{"formula": "Cd₂SSe", "sg": "Pmn2₁", "xc": "LDA", "V/N [Å^3/atom]": 25.3}
{"formula": "tetragonal BTO", "case": "-1% [100] uniaxial strain", "xc": "rigid-ion Morse (force field)", "remark": "doubtful", "V/N [Å^3/atom]": 12.8, "experiment": "unstrained BaTiO3 (P4mm): volume = 12.86 Å³/atom (diffraction)"}
{"formula": "Ag₂MgHgAs₂S₆", "sg": "P1", "case": "-1.5% [100] uniaxial strain", "xc": "PET-MAD-S 1.6 (machine-learned potential)", "V/N [Å^3/atom]": 22.4}
{"formula": "orthorhombic sodium tantalum oxide", "sg": "Pnma", "case": "+2% [001] uniaxial strain", "xc": "PET-OMat-S (machine-learned potential)", "E(ε) − E(0) [meV per atom]": 3.033, "applied uniaxial stress (σ > 0 for tension) [GPa]": 4.053}
{"formula": "ZrTi₄N₅", "sg": "I4/m", "case": "-4.5% [100] uniaxial strain", "xc": "MACE-MPA-0 (machine-learned potential)", "V/N [Å^3/atom]": 9.9}
{"formula": "scandium aluminate", "case": "two-dimensional (2D) nanosheet", "xc": "PBE", "remark": "doubtful", "electron affinity χ [eV]": 5.76}
{"formula": "CdZn₄Se₅", "sg": "I-4m2", "case": "-3% [001] uniaxial strain", "xc": "PBE", "V/N [Å^3/atom]": 24.6}
{"formula": "Na₄B₂O₅", "sg": "C2/c", "case": "-1% isotropic strain within the (100) plane", "xc": "PBE", "maximum distance from O to its first-shell neighbors [Å]": 1.450, "lattice strain Δd/d0 of the (100) planes [%]": 0.734}
{"formula": "HfSnSi2O8", "sg": "I-4m2", "xc": "PBEsol", "electron effective mass m* [m₀]": 0.42}
{"formula": "SnSi₃O₈", "sg": "Immm", "xc": "LDA+U", "V/N [Å^3/atom]": 8.8}
{"formula": "cubic STO", "sg": "Pm-3m", "case": "+2.4% [111] uniaxial strain", "xc": "GW (G0W0@PBE)", "calculated bandgap [eV]": 3.20, "experiment": "unstrained SrTiO3 (Pm-3m): band gap = 3.2 eV (298 K)"}
{"formula": "SnGeSSe₃", "sg": "P3m1", "case": "-0.8% isotropic strain within the (0001) plane", "xc": "GLLB-SC", "calculated minimum direct energy gap [eV]": 0.838}